When Cd2HgSTe2 [Imm2] is calculated with Stillinger-Weber (force field) (remark: without LO-TO splitting), the highest Γ-point phonon frequency is 343 cm⁻¹.
We ran EAM (force field) on intermetallic PdAu7 [Fm-3m] (remark: without LO-TO splitting) and found that its highest Γ-point phonon frequency is 140 cm⁻¹.
We ran HSEsol on intermetallic Nb2ReZn [P4/mmm] (remark: without LO-TO splitting) and found that its highest Γ-point phonon frequency is 248 cm⁻¹.
When Al5P3AsSb [R3m] is calculated with MACE-MPA-0 (machine-learned potential) (remark: without LO-TO splitting), the highest Γ-point phonon frequency is 441 cm⁻¹.
When unstrained ZnTe (zinc blende, F-43m) is measured, the highest zone-centre phonon is 177 cm⁻¹ (single crystal, 300 K, off-resonance Raman). When hexagonal ZnTe [P6_3mc] ((10-10) plane strained biaxially by +1.5%) is calculated with PBEsol (remark: without LO-TO splitting), the highest Γ-point phonon frequency is 179 cm⁻¹.
We ran MACE-MPA-0 (machine-learned potential) on the lutetium copper oxide LuCuO2 [R-3m] (remark: without LO-TO splitting) and found that its highest Γ-point phonon frequency is 624 cm⁻¹.
When intermetallic LiZrCu4 [F-43m] is calculated with r2SCAN (remark: without LO-TO splitting), the highest Γ-point phonon frequency is 356 cm⁻¹.
We ran HSE06 on intermetallic SrRuNi [Imma] (remark: without LO-TO splitting) and found that its highest Γ-point phonon frequency is 219 cm⁻¹.
When Rb2CuAgZn2Se4 [C2/m] is calculated with r²SCAN+D3(BJ)-ATM (remark: without LO-TO splitting), the highest Γ-point phonon frequency is 315 cm⁻¹.
We ran PET-OMat-S (machine-learned potential) on Hf4PbSiAs6 [I-42m] (remark: without LO-TO splitting) and found that its highest Γ-point phonon frequency is 253 cm⁻¹.
When intermetallic Mg4NiRh [Cmmm] ((010) plane strained biaxially by -3%) is calculated with HSE06 (remark: without LO-TO splitting), the highest Γ-point phonon frequency is 334 cm⁻¹.
We ran MACE-MPA-0 (machine-learned potential) on intermetallic NbZr3Ga2 [Fmm2] (remark: without LO-TO splitting) and found that its highest Γ-point phonon frequency is 180 cm⁻¹.